Computed values

ensemble Monte Carlo (on r2SCAN's valleys corrected by HSE06, with an input set by hand) gives Cd2GaAsS2 (#36) (bands: hse06, direction: fastest, kelvin: 300, field: 100, length: 50, height: 1.34) (remark: with an input chosen by hand) a maximum electron drift velocity of 2.09 10⁷ cm/s, a field strength at which the electron drift velocity rises to 90% of its maximum of 20 kV/cm, a field Ep at the maximum of the electron velocity-field characteristic of 28 kV/cm, a relative decrease in electron velocity between the peak-velocity field and twice that field of 31 %, an electron drift velocity under an applied field of 100 kV/cm of 0.97 10⁷ cm/s and a mean electron energy ⟨E⟩ (F = 100 kV/cm) of 1.232 eV.
r2SCAN gives BiB3O6 (Pca21) a volume per atom of 8.8 A^3/atom. Measurements on BiB3O6 (C2) find a volume of 11.13 Å³/atom (diffraction).
r2SCAN+U gives BeCrO4 (I-4) a maximum electromechanical coupling coefficient k_t² of 2.8 %, a maximum longitudinal piezoelectric constant e33 of 0.23 C m⁻², a highest e31,f of a substrate-clamped film of 0.28 C m⁻², a max. harvester FoM e31,f²/ε of 1.5 GPa, a dh of 0.0 pC/N and a figure of merit for sensing in a substrate-clamped film of 5.5 GV/m.
HSE06 gives mercury aluminum tin arsenide (HgAl2SnAs4) (#121) a magnetic moment of 0.00 μ_B/atom.
r2SCAN+U with independent particles and r2SCAN+U's gap, where absorption reaches 1 per μm gives TiVO3 (C2/m) an absorption onset (α = 1 μm⁻¹) of 0.94 eV.
r2SCAN predicts that Sc2Os3Si (P63/mmc) (remark: the magnetic order is undecided) has a magnetic moment of 0.25 μ_B/atom.
r2SCAN gives a (100) slab of hafnium titanium oxide (HfTiO4) (#29) a γ_surf of 1.27 J m⁻².
r2SCAN gives niobium arsenide (NbAs) (#109) a volume per atom of 17.6 A^3/atom. Measurements on it find a volume of 17.39 Å³/atom (diffraction).
r2SCAN+U predicts that a (-211) slab of magnesium nickel manganese oxide (Mg8Ni3Mn2O13) (#1) has a γ_surf of 1.03 J m⁻².
G0W0 with spin-orbit coupling gives CdInSbTe (#160) a calculated E_gap of 0.57 eV.
HSE06 gives rubidium mercury germanide (Rb2HgGe) (#63) a calculated direct gap Eg^dir of 0.56 eV.
r2SCAN gives GdFeCo intermetallic (#74) a shear modulus μ of 48 GPa and an elastic modulus (E) of 125 GPa.